Computed values

With r²SCAN, we obtain for Al2CO (No. 166) a calculated smallest direct gap of 1.210 eV.
Calculations on Hg2Zn3S5 (R3m) (-1% uniaxial strain along [11-20]) with HSE yield a calculated smallest direct gap of 1.548 eV, an energy relative to the unstrained cell of 0.467 meV/atom and a uniaxial stress, positive in tension of -0.675 GPa.
With HISS, we obtain for Al5PBi2Sb2 (R3m) (+0.8% biaxial strain in the (0001) plane) a calculated smallest direct gap of 0.757 eV, an energy relative to the unstrained cell of 1.466 meV/atom and a mean in-plane stress, positive in tension of 1.031 GPa.
Calculations on ordered AlI0.5Br0.5 (No. 12) (in the Ga2IBr lattice) with rVV10 yield a calculated smallest direct gap of 0.655 eV.
With r²SCANh, we obtain for InAl4P4As (R3m) a calculated smallest direct gap of 3.000 eV.
Calculations on FrK4Br5 (No. 71) with HSEsol yield a calculated smallest direct gap of 5.102 eV.
Calculations on WTe2 (No. 160) with HSE yield a calculated smallest direct gap of 1.448 eV.
With HSE, we obtain for Li2AgAsS4 (No. 121) a calculated smallest direct gap of 3.004 eV.
With GGA-PBEsol, we obtain for Ca3Ga2O6 (No. 139) (under 6 GPa pressure) a calculated smallest direct gap of 2.758 eV.
Calculations on LaPbSbO6 (P312) with DD-r²SCANH yield a calculated smallest direct gap of 4.775 eV.
With HSE, we obtain for MgHg3S4 (I-42m) a calculated smallest direct gap of 1.367 eV.
Calculations on K2TlVSe4 (I-42m) (at 1 GPa) with RS-DDH yield a calculated smallest direct gap of 2.368 eV.
With TASK, we obtain for RbZnSb (P-6m2) (on the lattice of KZnSb) a calculated smallest direct gap of 1.484 eV.
Calculations on Ga3PAs2 (No. 119) with r²SCANh yield a calculated smallest direct gap of 1.905 eV.
Calculations on ZnSiN2 (No. 166) ([11-20] axis strained uniaxially by +1%) with GGA-PBEsol yield a calculated smallest direct gap of 2.712 eV.
With r²SCAN, we obtain for AlSb (F-43m) (-2.4% biaxial strain in the (001) plane) a calculated smallest direct gap of 2.121 eV. Experiment gives unstrained AlSb (F-43m) a smallest direct gap of 2.3 eV (300 K).
With GW (G₀W₀@HSE06), we obtain for Cs2KCl3 (P-3m1) (on the lattice of Cs2KBr3) a calculated smallest direct gap of 7.660 eV.
With DD-PBE0, we obtain for As4SiS8 (No. 216) (under 2 GPa pressure) a calculated smallest direct gap of 2.216 eV.
With DFT-LDA, we obtain for SrAl2O4 (No. 40) a calculated smallest direct gap of 3.796 eV. As measured, SrAl2O4 (P21) has a band gap of 6.5 eV.
With r²SCAN, we obtain for 3R-LaCuO2 ([11-20] axis strained uniaxially by +3%) a calculated smallest direct gap of 2.636 eV.
With HSE, we obtain for Rb2Cd2F4BrCl (No. 107) (under 2 GPa pressure) a calculated smallest direct gap of 4.371 eV.
With PBEsol+D3(BJ), we obtain for MgCd3O4 (P-43m) a calculated smallest direct gap of 0.451 eV.
Calculations on La2O2Se (No. 139) ((001)-plane biaxial strain: +1%) with HSE yield a calculated smallest direct gap of 3.595 eV.
With r²SCAN, we obtain for Hg2Zn3Se4Te (R3m) (+0.5% biaxial strain in the (0001) plane) a calculated smallest direct gap of 0.198 eV.
With GW (G₀W₀@r²SCAN), we obtain for LaScO3 (No. 161) a calculated smallest direct gap of 6.388 eV. Measurements on LaScO3 (Pnma) find a band gap of 6.0 eV (onset of optical conductivity).
With HISS, we obtain for Ca2Cu2SbAs (No. 187) (remark: doubtful) a calculated smallest direct gap of 0.909 eV.
With WC, we obtain for LiHfPtAl (No. 216) a calculated smallest direct gap of 1.898 eV.
Calculations on Ca3Tl3SeS2Cl3 (No. 8) ([100] axis strained uniaxially by +2%) with HSE yield a calculated smallest direct gap of 3.534 eV.
With HSE, we obtain for AuCuAl2O4 (No. 187) (under 4 GPa pressure) a calculated smallest direct gap of 2.706 eV.
Calculations on rhombohedral KNbO3 (R3m) with DD-PBE0 yield a calculated smallest direct gap of 4.797 eV.
With r²SCAN, we obtain for BeZn2O3 (Imm2) a calculated smallest direct gap of 2.312 eV.
Calculations on Ag2HgGeSe2Te2 (No. 42) with HSE yield a calculated smallest direct gap of 0.370 eV.